Simulation summary

When CaPt2Au4 (I4/mmm) (-1.2% axial strain in the [110] direction) is calculated with PET-OMat-S (machine-learned potential), the energy relative to the unstrained cell is 1.397 meV/atom and the uniaxial stress, positive in tension is -1.983 GPa.
We ran TM on ordered Cd0.5Hg0.5Se0.25Te0.75 (Cm) (remark: doubtful: it includes the strain energy of another functional's geometry) and found that its formation energy is -0.22 eV/atom.
We ran vdW-DF2 on SrAgIn (P-62m) and found that its volume is 30.7 Å³/atom.
When Cu3Co4Ag (Cm) is calculated with PET-OMat-S (machine-learned potential), the volume is 12.1 Å³/atom.
We ran GGA-PBEsol on Ni3Co3Ga2 (Pmmm) and found that its lattice constant a is 3.460 Å, its lattice constant b is 3.612 Å, its lattice constant c is 7.067 Å, its density is 9.255 g/cm³, its mean distance to the nearest neighbour is 2.462 Å and its shortest distance from Ga to its first shell of neighbours is 2.462 Å.
When V5Ta3 (P4/mmm) is calculated with PET-OMAD-S (machine-learned potential) (remark: without LO-TO splitting), the highest zone-center phonon is 255 cm-1.
When Cu3AgSn5 (I-4m2) (fixed Cu3AgIn5 cell) is calculated with r²SCAN, the calculated band gap is 0.00 eV.
When a 2D sheet of OsReO6 (both in-plane lattice constants changed by +1.6%) is calculated with r²SCAN, the mean distance to the nearest neighbour is 1.828 Å, the height between the outermost atoms is 6.126 Å, the shortest distance from Re to its first shell of neighbours is 1.687 Å and the longest distance from Re to its first shell of neighbours is 2.144 Å.
We ran GGA-PBEsol on Ga3AlBP5 (R3m) and found that its formation energy is -0.29 eV/atom.
When ScSbS (P4/nmm) is calculated with PET-OMat-S (machine-learned potential), the volume is 22.0 Å³/atom.
We ran EAM (force field) on Au8Ag3 (C2/m) (-3% biaxial strain in the (001) plane) and found that its energy relative to the unstrained cell is 13.47 meV/atom and its mean in-plane stress, positive in tension is -4.387 GPa.
When Ti2PtSe6 (C2/m) (at 4.5 GPa) is calculated with rVV10, the volume is 21.1 Å³/atom.
When Ti3Fe4Sn (P4/mmm) (on the lattice of Ti3Fe4Ga) is calculated with r²SCAN, the mean distance to the nearest neighbour is 2.505 Å and the mean distance from the Sn site to its 14 nearest neighbours is 2.737 Å.
When Zr2CuAsP (P3m1) (at 5 GPa) is calculated with r²SCAN, the lattice constant a is 3.817 Å, the lattice constant c is 13.24 Å, the density is 6.995 g/cm³, the mean distance to the nearest neighbour is 2.470 Å, the shortest distance from Cu to its first shell of neighbours is 2.205 Å and the longest distance from Cu to its first shell of neighbours is 2.209 Å.
We ran r²SCAN on Rh5PtNi4 (P3m1) (-3.6% axial strain in the [0001] direction) (remark: doubtful) and found that its volume is 12.8 Å³/atom.
We ran PET-MAD-S 1.6 (machine-learned potential) on Au2Cu (Fmmm) (I4mm order) and found that its volume is 15.8 Å³/atom.
When ordered HgS0.5Se0.5 (I4_1/amd) is calculated with r²SCAN, the density of states within about 0.2 eV of the Fermi level is 0.466 states/eV per atom.
We ran PET-OMAD-S (machine-learned potential) on Si4CSn2Ge (P1) (remark: doubtful: it relaxed to a cell whose proportions differ from the given one's by over 8%) and found that its volume is 19.5 Å³/atom.
When RuPd4NiSi3 (Amm2) is calculated with GGA-PBEsol, the lattice constant a is 3.625 Å, the lattice constant b is 10.66 Å, the lattice constant c is 6.198 Å, the density is 9.288 g/cm³ and the mean distance to the nearest neighbour is 2.360 Å.
When PrNi5 (P6/mmm) (under biaxial strain of +1.6% in the (0001) plane) is calculated with PBEsol+SOC (remark: doubtful: the cells may differ in a second way, such as a distortion that only some of them made, so their differences needn't come from the stated change), the density of states within about 0.2 eV of the Fermi level is 2.131 states/eV per atom.
We ran r²SCAN on InMnVF6 (P312) (-2.4% uniaxial strain along [11-20]) (remark: doubtful: the cells may be in different spin or electronic states, so their differences needn't come from the stated change) and found that its energy relative to the unstrained cell is -24.11 meV/atom.
We ran SevenNet-0+D3(BJ) (machine-learned potential) on ordered CdAlSi0.5Ge0.5O4F (C2) and found that its bulk modulus is 125 GPa.
When Ba2SrPbTe4 (P2/m) is calculated with PET-OMat-S (machine-learned potential), the formation energy is -1.43 eV/atom.
When Cu2Ge (P-62m) is calculated with r2SCAN+rVV10 (remark: doubtful: it includes the strain energy of another functional's geometry), the formation energy is 0.19 eV/atom.
When ZrSi3O8 (Cmmm) is calculated with GW (G0W0 from r2SCAN), the calculated band gap is 5.34 eV.
When ordered Sn0.5Ge0.5Pb2 (Cm) (at 4 GPa) is calculated with GGA-PBEsol, the density of states within about 0.2 eV of the Fermi level is 0.182 states/eV per atom.
We ran GAM on Sc4Ru3Pd (Cmmm) (remark: doubtful) and found that its energy relative to the P4/mmm order is -9.467 meV/atom.
We ran PET-MAD-S 1.6 (machine-learned potential) on Zr4Co3NiSi4 (Pm) (applied [010]–[001] shear of +1.5%) and found that its energy relative to the unstrained cell is 1.056 meV/atom and its shear stress is 1.548 GPa.
As measured, C5H11NO2 (P21/c) at ambient pressure has a volume of 8.79 Å³/atom (100 K, diffraction). When C5H11NO2 (P21/c) (at 2 GPa) is calculated with MACE-MPA-0+D3(BJ) (machine-learned potential), the volume is 8.3 Å³/atom.
We ran PBEsol+DMFT on TiVSn2S8 (P-3m1) (under biaxial strain of -2.4% in the (0001) plane) and found that its calculated band gap is 0.00 eV.
We ran TM on MoTlOF2 (Imma) (C2/m order) and found that its density of states within about 0.4 eV of the Fermi level is 0.479 states/eV per atom.
When Ti5C4N (Immm) (under biaxial strain of +1.5% in the (010) plane) is calculated with r²SCAN, the volume is 10.3 Å³/atom.